First-principles data

| Compound | Symmetry | System | measured | Theory | Remark | Result |
|---|---|---|---|---|---|---|
| orthorhombic Mg2SiO4 | Cmc21 | rhodium atom occupying a silicon lattice site (Rh_{Si}), substituted fraction x = 1/6 | - | HISS | - | theoretical energy gap between occupied and unoccupied states 2.804 eV; total spin moment per cell 1 Bohr magnetons; max. atomic spin moment m_s 0.651 Bohr magnetons |
| orthorhombic Ga4S4TeSe | Imm2 | - | - | GW (G0W0 from r2SCAN) | - | theoretical VBM–CBM gap 3.65 eV |
| TiAl3-type VPd3 | - | lead atom occupying a palladium lattice site (Pb_{Pd}) (site 1 of 2), substituted fraction x = 1/24 | - | PET-OMat-S (machine-learned potential) | - | substitutional energy 0.82 eV |
| hexagonal Sc3Pt2Sn3 | P-62m | - | - | PET-OMat-S (machine-learned potential) | without LO-TO splitting | highest-frequency Γ mode without LO–TO splitting 228 cm^-1 |
| triclinic La6Sn2Te3S | P-1 | neutral hydrogen in an interstitial position (H_{i}), cell size N_atoms = 36 | - | r2SCAN+rVV10 | - | near-Fermi-level density of states (DOS, window half-width ≈ 0.4 eV) 0.368 states/eV per atom |
| tetragonal BaScAs | P4/nmm | (101) facet, d_slab = 15.9 Å | - | optB88-vdW | - | near-Fermi-level density of states (DOS, window half-width ≈ 0.2 eV) 1.098 states/eV per atom |
| monoclinic Cd2HgZn2S5 | Cm | - | - | DFT-r2SCAN | - | lattice parameter a 13.28 Å; cell length b 3.995 Å; c-axis lattice parameter 9.888 Å |
| hexagonal Ti5Co | P63/mmc | (10-10) facet, d_slab = 9.4 Å | - | BEEF-vdW | doubtful: it includes the strain energy of another functional's geometry | E_surf 1.84 J m⁻² |
| tetragonal Nb2VAu | P4/mmm | tantalum atom occupying a niobium lattice site (Ta_{Nb}), doped with 12.5% tantalum | - | DFT-HSE06 | - | near-Fermi-level density of states (DOS, window half-width ≈ 0.4 eV) 0.711 states/eV per atom |
| tetragonal MoNi2 | I4/mmm | (001) facet, d_slab = 21.5 Å | - | DFT-PBEsol | - | work function 4.34 eV |
| hexagonal BaCuSi | P-6m2 | (11-20) facet, d_slab = 12.3 Å | - | r2SCAN+SOC | - | E_surf 0.80 J m⁻² |
| tetragonal MoRh3Zn2 | P4/mmm | - | - | BEEF-vdW | - | near-Fermi-level density of states (DOS, window half-width ≈ 0.2 eV) 0.640 states/eV per atom |
| Ta3B2 | P4/mbm | W substituting for Ta (12-fold site), 1 in 18 | - | rMS-RPBEl | doubtful: it includes the strain energy of another functional's geometry | substitutional energy -0.04 eV |
| Rb3KZn2SnPb | Pm | - | - | PET-OMat-S (machine-learned potential) | - | enthalpy of formation -0.15 eV atom⁻¹ |
| orthorhombic In2Ga3As2Sb3 | Imm2 | - | - | MACE-MPA-0 (machine-learned potential) | - | volume per atom 29.8 Å^3/atom |
| Zr2Co | I4/mcm | - | volume = 18.62 Å³/atom (diffraction) | DFT-r2SCAN | - | volume per atom 18.4 Å^3/atom |
| NbWMo | - | (110) film, about 8 Å thick ({10-10} on the underlying hexagonal axes), with Al for the outermost W | - | DFT-r2SCAN | - | theoretical VBM–CBM gap 0.00 eV |
| CuNb2Se6 | - | sheet | - | DFT-PBEsol | - | near-Fermi-level density of states (DOS, window half-width ≈ 0.4 eV) 0.354 states/eV per atom |
| Ta3CSe3 | - | neutral Ta vacancy in a sheet, 28-atom cell | - | DFT-PBEsol | - | theoretical energy gap between occupied and unoccupied states 0.000 eV |
| tetragonal CdZnI4 | P-4m2 | neutral zinc vacancy (V_{Zn}), cell size N_atoms = 24 | - | DD-PBE0 | doubtful | theoretical widest band gap in the vicinity of the Fermi level 2.089 eV |
| orthorhombic AlBP2 | Pmn21 | neutral phosphorus vacancy (V_{P}) (4-fold site), cell size N_atoms = 32 | - | HISS | doubtful | theoretical widest band gap in the vicinity of the Fermi level 0.748 eV |
| WPd12 | Im-3 | - | - | PET-MAD-S 1.6 (machine-learned potential) | - | isotropic shear modulus μ (Hill approximation) 59.36 GPa; VRH Young's modulus 159.3 GPa; elastic stiffness c11 260.6 GPa; elastic stiffness c12 122.0 GPa; elastic stiffness c44 53.52 GPa; Hill-averaged Poisson ratio 0.342 |
| Cs2Tl3Br5 | C2/m | Zn substituting for Tl (6-fold site), 1 in 9 | - | AM05 | - | theoretical widest band gap in the vicinity of the Fermi level 2.567 eV; theoretical energy gap between occupied and unoccupied states 0.399 eV |
| Sr2Fe2OS2F2 | I4/mmm | neutral S vacancy, 36-atom cell | - | DFT-PBEsol | - | near-Fermi-level density of states (DOS, window half-width ≈ 0.4 eV) 0.381 states/eV per atom; spin polarization near the Fermi level -48.79 %; max. atomic spin moment m_s 3.135 Bohr magnetons |
| tetragonal Hf2Pt2InBi | I-42d | neutral bismuth on the hafnium site (Bi_{Hf}), pure-element reservoirs, 24-atom supercell | - | DFT-PBEsol | - | E_form 2.42 eV |
| orthorhombic Y2Ni3B6 | Cmmm | (010) facet, d_slab = 8.6 Å | - | DFT (LDA) | doubtful: it includes the strain energy of another functional's geometry | E_surf 3.05 J m⁻² |
| AuGa2 | Fm-3m | (111) surface, 3.5 Å film | bulk AuGa2 (CaF2 type, Fm-3m): band gap = 0 eV (a metal, no gap) | DFT-r2SCAN | - | theoretical VBM–CBM gap 0.00 eV |
| MgBe2P2 | P-3m1 | (11-20) surface, 9.1 Å film | - | DFT-HSE06 | - | theoretical lowest direct bandgap 1.832 eV |
| rhombohedral ZrSn2Se6 | R-3 | - | - | rVV10 | doubtful: it relaxed to a cell whose proportions differ from the given one's by over 8%; without LO-TO splitting | highest-frequency Γ mode without LO–TO splitting 218 cm^-1 |
| Ba2CaWO6 | Fm-3m | (110) surface, 8.9 Å film | - | PET-OMAD-S (machine-learned potential) | - | E_surf 1.02 J m⁻² |
| orthorhombic BaYb2NiO5 | Immm | - | - | optPBE-vdW | 4f moments left out | near-Fermi-level density of states (DOS, window half-width ≈ 0.2 eV) 0.326 states/eV per atom; spin polarization near the Fermi level -56.22 %; max. atomic spin moment m_s 1.096 Bohr magnetons |
| orthorhombic SrMgH4 | Cmc21 | (010) facet, d_slab = 13.3 Å | - | DFT-HSE06 | - | geometric slab thickness excluding atomic radii 12.11 Å; separation of the closest pair of atoms 1.861 Å |